With DFT-PBE, we obtain for rhombohedral Cd1 Mn1 S1 Se1 (space group R3m, #160) (remark: not the ground state; doubtful) a DOS within ~0.2 eV of EF of 0.126 states/eV per atom and a spin polarization near the Fermi level of 49.09 %. Calculations on Sc2GeSiO7 (space group Cm) with GW (G₀W₀@PBE) yield a calculated band gap of 7.10 eV. With PBE+D3(BJ), we obtain for trigonal Nb1 Se3 Te1 W1 (space group P3m1, #156) (+0.75% (0001) biaxial strain) an average volume per atom of 21.7 Å3/atom. Calculations on hexagonal Mo2 N3 V1 (space group P6̄, #174) with PET-OMat-S (machine-learned potential) yield a lowest optical-branch frequency at the BZ center (negative for an imaginary mode) of 149.6 1/cm. Calculations on cubic Al2 Ga1 K1 (space group F4̄3m, #216) with rVV10 yield an average volume per atom of 22.7 Å3/atom. With DFT-PBE, we obtain for Mg4Se3Te (space group P3m1) a formation energy per atom of -1.15 eV/atom. With DFT-PBE, we obtain for Nb (space group Im-3m) (remark: doubtful) a polycrystalline transverse sound velocity of 1.917 km s⁻¹ and an elastic-constant Debye temperature TD of 246.5 K. Measurements on it find a transverse speed of sound of 2092 m/s (293 K) and a Debye temperature of 276 K (calorimetric, low-temperature limit). With PBE0, we obtain for monoclinic Al1 In3 N8 Sc4 (space group Pm, #6) a calculated direct band gap of 3.124 eV. With PET-OMAD-S+D3(BJ) (machine-learned potential), we obtain for trigonal Al2 In2 N6 Sc1 Y1 (space group P3m1, #156) (+0.5% axial strain in the [0001] direction) an average volume per atom of 11.0 Å3/atom. Calculations on tetragonal BaWO₄ (barium tungsten oxide) (space group I4₁/a, #88) (under 6 GPa) with PET-MAD-S 1.6 (machine-learned potential) yield an average volume per atom of 15.5 Å3/atom. Calculations on orthorhombic SnS (stannous sulfide) (space group Pnma, #62) with SevenNet-l3i5 (machine-learned potential) (remark: without LO-TO splitting) yield a highest phonon wavenumber at q = 0 (without LO–TO splitting) of 263 1/cm. With DFT-PBE, we obtain for ScTaFe2 (space group Fm-3m) (on the lattice of TiTaFe2) a magnetic moment of 0.00 μB per atom. With DFT-PBEsol, we obtain for Sc4N3F3 (space group C2) (+2% uniaxial strain along [100]) an average electron effective mass of 1.81 mₑ. With PBE+D3(BJ), we obtain for orthorhombic SnO (tin(II) oxide) (space group Cmc2₁, #36) (under 0.5 GPa) a longest Sn–neighbour distance in the first coordination sphere of 2.420 Å and a dilatation ΔV/V of -1.781 %. Calculations on monoclinic Bi1 Na6 O8 Sb1 (space group P2, #3) with DFT-PBEsol yield an average volume per atom of 12.7 Å3/atom. With SCAN, we obtain for orthorhombic TiSiO₄ (titanium orthosilicate) (space group Pmn2₁, #31) (at the lattice parameters of SnSiO₄) an average electron effective mass of 1.58 mₑ. With MACE-MPA-0 (machine-learned potential), we obtain for hexagonal N3 Ta2 V1 (space group P6̄, #174) a Voigt–Reuss–Hill shear modulus of 68.12 GPa, a Young's modulus E in the Hill approximation of 186.9 GPa, a c11 of 329.4 GPa, a c12 of 247.7 GPa, a c13 of 149.8 GPa and a c33 of 437.2 GPa. Calculations on trigonal As2 Ga3 Sb1 (space group P3m1, #156) with DFT-PBEsol yield a c44 of 33.27 GPa, a Poisson's ratio (Hill) of 0.253, an empirically estimated Vickers hardness of 5.492 GPa, a polycrystalline P-wave velocity of 4.511 km s⁻¹, a polycrystalline transverse sound velocity of 2.595 km s⁻¹ and an elastic-constant Debye temperature TD of 294.9 K. Calculations on tetragonal Al11 Ti3 W2 (space group P4mm, #99) (-0.8% axial strain in the [110] direction) with EAM (force field) yield an average volume per atom of 16.9 Å3/atom. With GFN1-xTB (tight binding), we obtain for rutile TiO2 (space group P42/mnm) an average volume per atom of 9.3 Å3/atom. Experiment gives it a volume of 10.40 Å³/atom (diffraction). With DFT-PBEsol, we obtain for tetragonal Hf1 Nb1 O8 Zr2 (space group P4̄m2, #115) (uniaxially strained by +3% along [100], zero transverse strain) a strain energy of 10.92 meV per atom and a uniaxial stress (tension positive) of 10.96 GPa. With r2SCAN+rVV10, we obtain for Pb2SnS2Se (space group I4mm) an average volume per atom of 26.6 Å3/atom. Calculations on hexagonal B1 Ru1 Y1 (space group P6̄2m, #189) with PET-MAD-S 1.6 (machine-learned potential) yield a lowest optical-branch frequency at the BZ center (negative for an imaginary mode) of -65.21 1/cm. Calculations on rhombohedral As2 Be1 Pb1 (space group R3m, #160) with revTPSS yield a DOS within ~0.2 eV of EF of 0.117 states/eV per atom. Calculations on trigonal Ge2 Si1 (space group P3m1, #156) with GFN1-xTB (tight binding) yield an average volume per atom of 23.5 Å3/atom. With revPBE+D3(BJ), we obtain for In4TeSeS2 (space group P3m1) (remark: doubtful: the gap is so narrow that the bands may be crossed or inverted) a calculated band gap of 0.10 eV. With DFT-r2SCAN, we obtain for HgCuMgO3 (space group Pmm2) (at 12 GPa) a unit cell dimension a of 3.011 Å, a b of 13.85 Å, a cell parameter along the c axis of 3.013 Å, a mass density of 8.894 g cm⁻³, a ⟨dNN⟩ of 2.077 Å and an average distance from the Cu site to its 5 nearest neighbors of 2.115 Å. Calculations on PtAgCuAl (space group Pmmm) (+0.8% uniaxial strain along [010]) with EAM (force field) (remark: doubtful: it relaxed to a cell whose proportions differ from the given one's by over 8%) yield an average volume per atom of 14.6 Å3/atom. With DFT-PBE, we obtain for cubic MnAs (manganese monoarsenide) (space group F4̄3m, #216) a magnetic moment of 1.68 μB per atom. Experimentally, MnAs (hexagonal NiAs-type, P63/mmc) has a saturation moment per atom of 1.7 μB (single crystal, 0 K, magnetization). Calculations on Ti3IrSi4 (space group Pm) (+0.5% biaxial strain in the (001) plane) with DFT-PBEsol yield a DOS within ~0.2 eV of EF of 0.555 states/eV per atom, a strain energy of 0.473 meV per atom and an avg. in-plane stress (+ = tension) of 1.230 GPa. With PET-MAD-S 1.6 (machine-learned potential), we obtain for VW2CN2 (space group P3m1) a bulk modulus of 304 GPa. Calculations on cubic Co1 Ga1 Re2 (space group Fm3̄m, #225) with DFT-PBEsol yield a lowest optical-branch frequency at the BZ center (negative for an imaginary mode) of 143.9 1/cm.